Calculated properties

PBE run on GeSc2Se2Te2 [Imm2], at 1 GPa finished: longest center-to-vertex distance in the Ge coordination polyhedron = 3.144 Å, volumetric strain = -1.970 %
PW91 run on Ba2CoMoO6 [P4/mmm, no. 123] finished: magnetic moment = 0.29 Bohr magnetons per atom
rSCAN run on B2NP [R3m] (remark: doubtful: it includes the strain energy of another functional's geometry) finished: ΔHf = -0.34 eV/atom
PBE run on ordered Al0.75In0.25P [P-43m, no. 215] finished: total (electronic + ionic) dielectric constant = 11.2
PBE run on IrRhCo8 [P3m1, no. 156], under biaxial strain of -1.5% in the (0001) plane finished: magnetic moment = 1.40 Bohr magnetons per atom
AM05 run on In2AlP2As [P3m1], +1.5% biaxial strain in the (0001) plane finished: hole eff. mass (directional harmonic avg.) = 0.156 m₀
PBEsol run on PtNiSi2 [Pmn2_1, no. 31], under biaxial strain of +1.5% in the (010) plane finished: lattice parameter a = 3.550 Å, b-axis length = 5.262 Å, cell length c = 5.845 Å, density = 9.428 g/cm3, ⟨dNN⟩ = 2.358 Å, shortest Si–neighbor distance in the first coordination shell = 2.346 Å
PET-OMat-S (machine-learned potential) run on In4AlN4As [Imm2, no. 44] finished: G_VRH = 35.09 GPa, VRH Young's modulus = 94.72 GPa, ν_VRH = 0.349, Vickers hardness (empirical model) = 5.299 GPa, polycrystalline longitudinal sound velocity = 5.002 km/s, S-wave velocity of the polycrystalline material = 2.406 km/s
LDA run on TiPt2S2Se4, two-dimensional structure, uniaxial strain εxx = +2%, x ∥ shortest lattice vector finished: hole eff. mass (directional harmonic avg.) = 0.353 m₀
PBE run on NbSSe, two-dimensional structure finished: lowest Γ-point phonon frequency excluding acoustic modes (imaginary reported as negative) = 148.8 1/cm
HSE06@PBE run on PbO (lead(II) oxide) [P6_3mc, no. 186] finished: computed lowest direct bandgap = 2.775 eV; vs measured: PbO (P4/nmm): smallest direct gap 2.84 eV (300 K, optical absorption)
LDA run on NiAl (nickel monoaluminide) [R-3m, no. 166], under biaxial strain of +1.6% in the (0001) plane (remark: without LO-TO splitting) finished: highest-frequency Γ mode without LO–TO splitting = 360 1/cm
HSE03 run on SnSSe [P3m1] finished: computed lowest direct bandgap = 1.419 eV
r²SCAN run on Ti6VSiC4 [P-6m2] finished: magnetic moment = 0.10 Bohr magnetons per atom
r²SCAN run on InVTe4 [P2/m] finished: density of electronic states g(E) within roughly 0.2 eV on either side of the Fermi level = 0.650 states/eV per atom, near-EF spin polarization = 14.83 %, highest spin magnetic moment among all atomic sites = 1.551 Bohr magnetons
PBEsol run on Sc2AlInN4 [Fmmm, no. 69] (remark: doubtful) finished: hole eff. mass (directional harmonic avg.) = 0.690 m₀
HSE06+D3(BJ)-ATM run on Nb2TiMoO8 [Cm, no. 8] (remark: not the ground state) finished: highest spin magnetic moment among all atomic sites = 1.121 Bohr magnetons
PBE+U run on CaMn2SnO6 [Amm2, no. 38] finished: magnetic moment = 0.72 Bohr magnetons per atom
r²SCAN run on zincblende manganese arsenide finished: density of electronic states g(E) within roughly 0.2 eV on either side of the Fermi level = 0.349 states/eV per atom, Fermi-surface average of vF = 7.911 10⁵ m/s, near-EF spin polarization = 100 %, highest spin magnetic moment among all atomic sites = 4.042 Bohr magnetons; vs measured: MnAs (P63/mmc): ordered moment 2.7 μB (powder, for Mn, 293 K, form factor extrapolated to H = 0, neutron diffraction)
rev-vdW-DF2 run on Ge2SbInS5 [P3m1, no. 156] finished: density = 4.585 g/cm3, ⟨dNN⟩ = 2.652 Å, lattice parameter a = 3.852 Å, cell length c = 15.28 Å, avg. NN distance at the In site (6 neighbors) = 2.689 Å
rVV10 run on CdI2-type magnesium chloride, under biaxial strain of +1.5% in the (0001) plane finished: hole eff. mass (directional harmonic avg.) = 1.133 m₀, strain energy per atom = 2.605 meV atom⁻¹, half-trace of the in-plane stress tensor (compression negative) = 1.218 GPa
SevenNet-l3i5+D3(BJ) (machine-learned potential) run on ordered In1.5Al0.5O3 [R3, no. 146] finished: bulk modulus B = 171 GPa
GFN1-xTB (tight binding) run on Ga3Al3PAs5 [P3m1, no. 156] finished: atomic volume = 22.7 Å3/atom
PBE run on MgZn2O3 [Cm, no. 8], uniaxial strain ∥ [010]: +2%, transverse dimensions constant finished: electron effective mass m* = 0.22 m₀
LAK run on BaSrTa2O6 [P4/mmm, no. 123] finished: atomic volume = 13.8 Å3/atom
HSE06@PBE run on AlB3N3P [P3m1] finished: computed E_gap = 1.23 eV
LDA run on As2Se3 [C2/m] finished: lowest Γ-point phonon frequency excluding acoustic modes (imaginary reported as negative) = 56.86 1/cm
optB88-vdW run on WMoSe2Te2 [P-6m2, no. 187] finished: bulk modulus B = 43 GPa
EAM (force field) run on Ti3Cu2Al2 [I4mm] finished: elastic modulus C44 = 50.96 GPa, ν_VRH = 0.327, polycrystalline longitudinal sound velocity = 4.856 km/s, S-wave velocity of the polycrystalline material = 2.465 km/s, θD^el = 327.1 K
PBEsol run on MgZn2Te3 [Cm, no. 8] finished: atomic volume = 29.7 Å3/atom
r²SCAN run on TaWO4 [P-42_1m, no. 113] finished: density of electronic states g(E) within roughly 0.4 eV on either side of the Fermi level = 0.338 states/eV per atom
PBE run on MnFeNi [I4mm], +1.5% uniaxial strain along [001] (remark: not the ground state) finished: average strain perpendicular to the loading direction = -0.421 %